Calculated properties

Within SevenNet-l3i5 (machine-learned potential), PbMgSeTe in R3m, #160 is found to have a shear modulus (Hill average) of 19.54 GPa, a Young's modulus (Hill average) of 50.83 GPa, an elastic constant C11 of 70.23 GPa, an elastic constant C12 of 32.35 GPa, an elastic constant C13 of 30.10 GPa and an elastic constant C33 of 58.57 GPa. Within GGA-PBE, HgMgSeTe in R3m, #160 is found to have a shear modulus (Hill average) of 13.75 GPa, a Young's modulus (Hill average) of 36.77 GPa, an elastic constant C11 of 63.26 GPa, an elastic constant C12 of 30.04 GPa and an elastic constant C13 of 23.49 GPa. Within SevenNet-0 (machine-learned potential), Y4Bi2NbSbS14 in C2/m is found to have a shear modulus (Hill average) of 20.16 GPa and a Young's modulus (Hill average) of 54.74 GPa. ordered Ta$_{0.4}$Nb$_{0.6}$C in P$\bar{6}$m2, #187 was studied in PET-MAD-S 1.6 (machine-learned potential), where its shear modulus (Hill average) equals 79.45 GPa, its Young's modulus (Hill average) equals 213.5 GPa, its elastic constant C11 equals 405.5 GPa, its elastic constant C12 equals 123.1 GPa, its elastic constant C13 equals 102.5 GPa and its elastic constant C33 equals 601.8 GPa. Within GGA-PBEsol, RuSi in P213 (on the lattice of CoSi) is found to have a shear modulus (Hill average) of 208.8 GPa, a Young's modulus (Hill average) of 558.3 GPa, an elastic constant C11 of 839.7 GPa, an elastic constant C12 of 437.0 GPa and an elastic constant C44 of 213.9 GPa. Ga4As3Sb in Pmm2 was studied in r²SCAN, where its shear modulus (Hill average) equals 43.87 GPa, its Young's modulus (Hill average) equals 108.2 GPa, its Poisson's ratio (Hill average) equals 0.233, its Vickers hardness (empirical estimate) equals 6.625 GPa and its longitudinal speed of sound in a polycrystal equals 4.844 km/s. Within SevenNet-0 (machine-learned potential), Sr$_{2}$ScBiO$_{6}$ in P4/mmm, #123 is found to have a shear modulus (Hill average) of 52.41 GPa, a Young's modulus (Hill average) of 136.7 GPa, an elastic constant C11 of 245.4 GPa, an elastic constant C12 of 54.83 GPa, an elastic constant C13 of 51.98 GPa and an elastic constant C33 of 236.6 GPa. GeMo3C3Sn in P3m1 was studied in PET-OMat-S (machine-learned potential), where its shear modulus (Hill average) equals 27.86 GPa, its Young's modulus (Hill average) equals 77.41 GPa, its elastic constant C11 equals 200.3 GPa, its elastic constant C12 equals 141.7 GPa, its elastic constant C13 equals 50.79 GPa and its elastic constant C33 equals 183.3 GPa. ScNbAs$_{2}$ in P$\bar{6}$m2, #187 was studied in GGA-PBEsol (remark: doubtful), where its shear modulus (Hill average) equals 60.47 GPa, its Young's modulus (Hill average) equals 156.1 GPa, its elastic constant C11 equals 165.5 GPa, its elastic constant C12 equals 98.15 GPa, its elastic constant C13 equals 96.99 GPa and its elastic constant C33 equals 209.9 GPa. YCrAsS in P4/nmm was studied in PET-OMat-S (machine-learned potential) (remark: doubtful: it relaxed to a cell whose proportions differ from the given one's by over 8%), where its shear modulus (Hill average) equals 17.98 GPa, its Young's modulus (Hill average) equals 47.24 GPa, its Poisson's ratio (Hill average) equals 0.313, its longitudinal speed of sound in a polycrystal equals 3.674 km/s, its transverse speed of sound in a polycrystal equals 1.915 km/s and its elastic Debye temperature equals 231.3 K. RuBi$_{2}$ in Pnnm, #58 (on the lattice of RuSb2) was studied in PET-MAD-S 1.6 (machine-learned potential), where its shear modulus (Hill average) equals 77.28 GPa, its Young's modulus (Hill average) equals 202.6 GPa, its Poisson's ratio (Hill average) equals 0.310, its longitudinal speed of sound in a polycrystal equals 4.593 km/s, its transverse speed of sound in a polycrystal equals 2.408 km/s and its elastic Debye temperature equals 288.1 K. Na$_{2}$CdSi in F$\bar{4}$3m, #216 was studied in PET-MAD-S 1.6 (machine-learned potential), where its shear modulus (Hill average) equals 17.73 GPa, its Young's modulus (Hill average) equals 46.15 GPa, its elastic constant C11 equals 58.92 GPa, its elastic constant C12 equals 28.55 GPa, its elastic constant C44 equals 19.67 GPa and its Poisson's ratio (Hill average) equals 0.301. Within PET-OMAD-S (machine-learned potential), Ge11Sn3 in Cm is found to have a shear modulus (Hill average) of 30.37 GPa, a Young's modulus (Hill average) of 77.21 GPa, a Poisson's ratio (Hill average) of 0.271, a Vickers hardness (empirical estimate) of 4.586 GPa, a longitudinal speed of sound in a polycrystal of 4.215 km/s and a transverse speed of sound in a polycrystal of 2.362 km/s. ScN (scandium mononitride) in P6$_{3}$mc, #186 (on the lattice of InN) was studied in MACE-MPA-0+D3(BJ) (machine-learned potential), where its shear modulus (Hill average) equals 38.95 GPa, its Young's modulus (Hill average) equals 98.95 GPa, its elastic constant C11 equals 141.0 GPa, its elastic constant C12 equals 57.26 GPa, its elastic constant C13 equals 47.93 GPa and its elastic constant C33 equals 83.65 GPa. Within GFN1-xTB (tight binding), ordered In$_{0.5}$Ga$_{0.5}$N in P3m1, #156 is found to have a shear modulus (Hill average) of 37.59 GPa, a Young's modulus (Hill average) of 98.46 GPa, an elastic constant C11 of 136.9 GPa, an elastic constant C12 of 59.78 GPa, an elastic constant C13 of 54.64 GPa and an elastic constant C33 of 165.5 GPa. ordered In$_{0.5}$Al$_{1.5}$Se$_{3}$ in Cm, #8 was studied in MACE-MPA-0 (machine-learned potential), where its shear modulus (Hill average) equals 21.61 GPa, its Young's modulus (Hill average) equals 56.92 GPa, its Poisson's ratio (Hill average) equals 0.317, its longitudinal speed of sound in a polycrystal equals 4.193 km/s, its transverse speed of sound in a polycrystal equals 2.170 km/s and its elastic Debye temperature equals 249.9 K. When InSb (F-43m) is measured, the shear modulus is 22.1 GPa (isotropic average of measured elastic constants), the Young's modulus is 61.9 GPa (zincblende, isotropic polycrystal average), the C11 is 69.2 GPa, the C12 is 36.7 GPa (ZnS type, single crystal, adiabatic), the C44 is 30.2 GPa (cubic ZnS structure) and the Poisson's ratio is 0.298 (isotropic average of measured elastic constants). InSb (indium(III) antimonide) was studied in GGA-PBE, where its shear modulus (Hill average) equals 19.08 GPa, its Young's modulus (Hill average) equals 48.79 GPa, its elastic constant C11 equals 53.67 GPa, its elastic constant C12 equals 28.18 GPa, its elastic constant C44 equals 25.01 GPa and its Poisson's ratio (Hill average) equals 0.278. Fe$_{4}$Ni in Fmmm, #69 was studied in PET-OMat-S (machine-learned potential), where its shear modulus (Hill average) equals 58.87 GPa, its Young's modulus (Hill average) equals 156.2 GPa, its Poisson's ratio (Hill average) equals 0.327, its longitudinal speed of sound in a polycrystal equals 5.284 km/s, its transverse speed of sound in a polycrystal equals 2.679 km/s and its elastic Debye temperature equals 397.0 K. Within GFN1-xTB (tight binding), PbSi5Ge5C in Cm is found to have a shear modulus (Hill average) of 38.96 GPa, a Young's modulus (Hill average) of 100.8 GPa, a Poisson's ratio (Hill average) of 0.294, a longitudinal speed of sound in a polycrystal of 5.411 km/s, a transverse speed of sound in a polycrystal of 2.923 km/s and an elastic Debye temperature of 347.0 K. CoNi$_{4}$Si$_{10}$ in R$\bar{3}$m, #166 was studied in SevenNet-0 (machine-learned potential), where its shear modulus (Hill average) equals 20.21 GPa, its Young's modulus (Hill average) equals 58.03 GPa, its elastic constant C11 equals 183.7 GPa, its elastic constant C12 equals 135.3 GPa, its elastic constant C13 equals 129.8 GPa and its elastic constant C33 equals 192.2 GPa. HfSiC2 in P63mc was studied in PET-OMAD-S (machine-learned potential), where its shear modulus (Hill average) equals 56.53 GPa, its Young's modulus (Hill average) equals 152.5 GPa, its elastic constant C11 equals 275.7 GPa, its elastic constant C12 equals 103.0 GPa, its elastic constant C13 equals 123.1 GPa and its elastic constant C33 equals 264.4 GPa. Within revPBE+D3(BJ), InTe (indium monotelluride) in P6$_{3}$/mmc, #194 is found to have a shear modulus (Hill average) of 14.90 GPa, a Young's modulus (Hill average) of 37.75 GPa, an elastic constant C11 of 53.71 GPa, an elastic constant C12 of 17.98 GPa and an elastic constant C13 of 12.99 GPa. Within PET-MAD-S 1.6+D3(BJ) (machine-learned potential), Zr$_{3}$TiS$_{4}$Se$_{4}$ in P3m1, #156 is found to have a shear modulus (Hill average) of 23.79 GPa, a Young's modulus (Hill average) of 58.51 GPa, an elastic constant C11 of 122.4 GPa, an elastic constant C12 of 22.13 GPa, an elastic constant C13 of 10.91 GPa and an elastic constant C33 of 40.23 GPa. Within PET-OMat-S (machine-learned potential), Fe3Zn in Pm-3m is found to have a shear modulus (Hill average) of 48.38 GPa, a Young's modulus (Hill average) of 129.1 GPa, an elastic constant C11 of 148.0 GPa, an elastic constant C12 of 120.5 GPa, an elastic constant C44 of 104.3 GPa and a Poisson's ratio (Hill average) of 0.334.